1. Rh₃MgLa₂As₄ [P4̄m2, no. 115]: r2SCAN avg. Im ε_inter for λ from 800 to 2500 nm 23
2. Pa2Pt4BeSi3 [P-4m2]: r2SCAN N_6d(EF) of Pa in states/(eV·Pa atom) 0.31, N_5f(EF) of Pa in states/(eV·Pa atom) 1.08, N_5d(EF) of Pt in states/(eV·Pt atom) 0.28, N_3p(EF) of Si in states/(eV·Si atom) 0.21
3. Pt₂Mg₅La [Immm, no. 71]: r2SCAN worst-axis ρ0λ 19.0 ×10⁻¹⁶ Ω m²
4. rubidium hexachlorostannate(IV) [Fm3̄m, no. 225]: r2SCAN+rVV10 computed SOC-corrected minimum direct gap 2.91 eV; vs lab value: optical gap 4.42 eV (powder, diffuse reflectance)
5. RhMnMoSi [F4̄3m, no. 216]: r2SCAN net magnetization 0.45 T, spin polarisation at the Fermi level 76 %
6. NiUS3 [Pnma]: r2SCAN mean Bader effective charge QB of Ni 0.59 e, mean Bader effective charge QB of U 2.14 e, mean Bader effective charge QB of S -0.91 e
7. CuGdRaTe₃ [Cmcm, no. 63]: r2SCAN+rVV10 band center ε_5s − E_VBM of occupied Te states -10.81 eV, Te 5p PDOS per atom integrated over occupied states 4.9, band center ε_5p − E_VBM of occupied Te states -2.44 eV
8. AlTa4S8 [P63/mmc]: HSE06 computed VBM–CBM gap 0.00 eV